Simulation summary

1. trigonal CdZnSeTe in P3m1, trigonal: PBE calculated band gap 0.6 eV
2. SnTiS4 in P3m1: r²SCAN+D3(BJ) (remark: doubtful) hole mass (harmonic mean over directions) 0.285 m_e
3. WSO6 in P4mm: PBE+U (remark: doubtful) hole mass (harmonic mean over directions) 1.483 m_e
4. tetragonal LaRh2As2 in P4/nmm, tetragonal, +0.75% (001) biaxial strain: PBE volume 19 Å³ per atom
5. zinc-blende ZnS in F-43m, cubic, +3% (001) biaxial strain: PBE lowest optical phonon at the zone centre (negative if imaginary) 247.5 cm⁻¹
6. GeCO4 in F-43m: PBE formation energy -1.0 eV per atom
7. tetragonal LiSbO2 in P4mm, tetragonal, [110] axis strained by +1.6%, remaining dimensions unchanged: rSCAN calculated band gap 1.6 eV
8. trigonal Cd2SSe in P3m1, trigonal, -4.5% (0001) biaxial strain: Stillinger-Weber (force field) (remark: without LO-TO splitting) highest zone-center phonon frequency 382 cm⁻¹
9. Cd3GaN in Pm-3m: PBEsol (remark: without LO-TO splitting) highest zone-center phonon frequency 370 cm⁻¹
10. monoclinic Hf5Nb3N8 in P2/m, monoclinic, uniaxial strain ε = -0.5% along [100]: PET-OMAD-S (machine-learned potential) energy relative to the unstrained cell 0.271 meV/atom, uniaxial stress, positive in tension -1.569 GPa
11. trigonal ZrSi7C8 in P3m1, trigonal: GFN1-xTB (tight binding) volume 12 Å³ per atom
12. rhombohedral In3GaP2As2 in R3m, rhombohedral: PBE volume 27 Å³ per atom
13. orthorhombic Cu2Ta2P3Cl3 in Amm2, orthorhombic: PBEsol volume 17 Å³ per atom
14. trigonal InGa2N3 in P3m1, trigonal: HSE06@PBE calculated smallest direct gap 1.694 eV
15. rhombohedral TiWCSi in R3m, rhombohedral: r2SCAN volume 13 Å³ per atom
16. tetragonal Ca2SbTaO6 in P4/mmm, tetragonal: MACE-MPA-0 (machine-learned potential) lowest optical phonon at the zone centre (negative if imaginary) -173.3 cm⁻¹
17. monoclinic ZnMnO2 in C2/m, monoclinic: BLYP largest spin moment on one atom 4.468 μB
18. rhombohedral TaNbFe4In2 in R-3m, rhombohedral: PBE (remark: doubtful) density of states within about 0.2 eV of the Fermi level 0.196 states/eV per atom
19. NbSi in Cmmm: MACE-MPA-0 (machine-learned potential) volume 16 Å³ per atom
20. zinc-blende GaBi: PBE volume 34 Å³ per atom
21. filled skutterudite EuRu4P12: LDA lowest optical phonon at the zone centre (negative if imaginary) 88.32 cm⁻¹
22. Ba2Fe2OS2F2 in I4/mmm, -2.4% uniaxial strain along [001]: PBEsol volume 17 Å³ per atom [experiment: unstrained Ba2Fe2OS2F2 (I4/mmm): volume = 18.03 Å³/atom (diffraction)]
23. cubic PbTiO3 in Pm-3m, cubic, under 10 GPa pressure: HSE06 calculated band gap 2.6 eV
24. monoclinic SnSi5Ge6 in C2, monoclinic, +1% (010) biaxial strain: PBEsol lattice constant a 12.70 Å, lattice constant b 5.580 Å, lattice constant c 8.051 Å, density 4.262 g/cm³, mean distance to the nearest neighbour 2.422 Å, shortest distance from Si to its first shell of neighbours 2.402 Å
25. szomolnokite (H2FeSO5): PBEsol (remark: not the ground state) volume 10 Å³ per atom [experiment: volume = 10.12 Å³/atom (298 K, diffraction)]
26. Lu2MnS4 thiospinel, uniaxial strain ε = +1.5% along [110]: PBE calculated band gap 0.8 eV
27. tetragonal Cu2CdGeSe4, -3.6% (001) biaxial strain: r2SCAN lattice constant a 5.568 Å, lattice constant c 11.62 Å, density 5.790 g/cm³, mean distance to the nearest neighbour 2.421 Å, shortest distance from Ge to its first shell of neighbours 2.397 Å, longest distance from Ge to its first shell of neighbours 2.397 Å [experiment: unstrained Cu2CdGeSe4 (α, stannite type, I-42m): a = 5.747 Å, density = 5.45 g/cm³]
28. tetragonal MgLu2O4 in I4/mmm, tetragonal, under 1.5 GPa pressure: PBE calculated band gap 3.1 eV
29. rhombohedral ScIn2AlO6 in R3, rhombohedral: PBEsol calculated smallest direct gap 2.931 eV
30. tetragonal LiGaO2 in P41212, tetragonal: HSE06@PBE calculated smallest direct gap 5.052 eV [experiment: LiGaO2 (Pna21): band gap = 5.2 eV]
31. orthorhombic ScHfMo2Ga2 in Amm2, orthorhombic: PET-OMAD-S (machine-learned potential) shear modulus (Hill average) 60.47 GPa, Young's modulus (Hill average) 158.1 GPa
32. HfSSe, nanosheet, +1% in-plane biaxial strain: LDA (remark: without LO-TO splitting) highest zone-center phonon frequency 308 cm⁻¹